Calculated properties

formula & symmetry & case & functional & atomic volume [Å^3/atom] & experiment \\
\hline
IrCo2Si3 & No. 123 & - & LDA & 11.1 & - \\
SrCaCdAsSb & No. 36 & [100] axis strained uniaxially by +1% & MS0 & 29.8 & - \\
Hg2Zn3S3Te2 & R3m & - & MACE-MPA-0 (machine-learned potential) & 26.5 & - \\
RbK2H2F & No. 139 & +1.5% (001) biaxial strain & PET-MAD-S 1.6 (machine-learned potential) & 22.8 & - \\
Al2AsSb & No. 156 & +1% (0001) biaxial strain & r2SCAN & 26.5 & - \\
KAgAsCl6 & No. 5 & - & LDA & 26.1 & - \\
MgTiNi2 & No. 225 & - & SCAN & 13.2 & - \\
AgPbAlTe3 & No. 8 & - & r2SCAN+rVV10 & 33.8 & - \\
CsKRbBiF6 & No. 146 & - & PBEsol & 21.5 & - \\
Pt5Ni & No. 123 & - & EAM (force field) & 14.2 & - \\
LaMn2Si2 & I4/mmm & - & vdW-DF-cx & 16.7 & volume 18.03 Å³/atom (diffraction) \\
BeZnS2 & No. 26 & - & PET-MAD-S 1.6 (machine-learned potential) & 16.9 & - \\
Ni2BiPTe2 & No. 6 & - & LDA & 20.4 & - \\
Mg3ZnO4 & Pm-3m & -1% biaxial strain in the (001) plane & PBEsol & 9.3 & - \\
Sn4PbS2Se3 & Imm2 & - & PET-OMat-S (machine-learned potential) & 27.3 & - \\
PbZnBr2I2 & C2/m & - & MACE-MPA-0+D3(BJ) (machine-learned potential) & 33.0 & - \\